Simulation summary

formula	space group	method	remark	magnetic moment [μB per atom]	measured
CrB-type MnB	-	r²SCAN	-	1.04	saturation moment per atom = 0.77 μB (10 K, vibrating-sample magnetometry)
RaHfSe3	P63/mmc	r²SCAN	-	0.00	-
K2Lu2HfO6	C2/m, #12	r²SCAN	-	0.00	-
Rb6Pb6Ti4Si2O21	P-31m, #162	r²SCAN	-	0.00	-
SrNb3Cl3F6	C2/m	r²SCAN	-	0.00	-
Fe10Pt17Al3	P-1, #2	r²SCAN	-	1.21	-
Sr2CuNi2V3O12	C2/c, #15	r²SCAN+U	the magnetic order is undecided	0.00	-
SrY6ThON7	P4/mmm, #123	r²SCAN+rVV10	-	0.00	-
Lu5CdSc5SiO18	Pc	r²SCAN0	-	0.00	-
LaAu2HgCd8	I4_1/amd, #141	r²SCAN	-	0.00	-
Tl4Sr3O5	C2/m, #12	r²SCAN	-	0.00	-
Nb4CoGa	P4/mcc, #124	r²SCAN	-	0.00	-
Ca2N	R-3m, #166	r²SCAN+rVV10	-	0.00	-
Cu5AuGa2Al4O12	P2/m	HSEsol	-	0.00	-
Zn24S23	Pm	r²SCAN	-	0.00	-
ScHf4Te4	I4/m, #87	PBEsol	-	0.00	-
AlSe	P63/mmc	HSE06	-	0.00	-
Cr4GaB4	Pmmm, #47	r²SCAN	-	0.00	-
Na4CuAgBi2	C2/m, #12	r²SCAN+rVV10	-	0.00	-
Li2Bi4Te	R-3m, #166	r²SCAN+D4	-	0.00	-
Ni2O3	R-3, #148	r²SCANh	-	0.00	-
Lu3Pd	Pnma, #62	r²SCAN+rVV10	the magnetic order is undecided	0.12	-
Sc11ThN12	P4/mmm, #123	r²SCAN	-	0.00	-
VMn5Sn10Sb2	F222, #22	r²SCAN+rVV10	-	0.23	-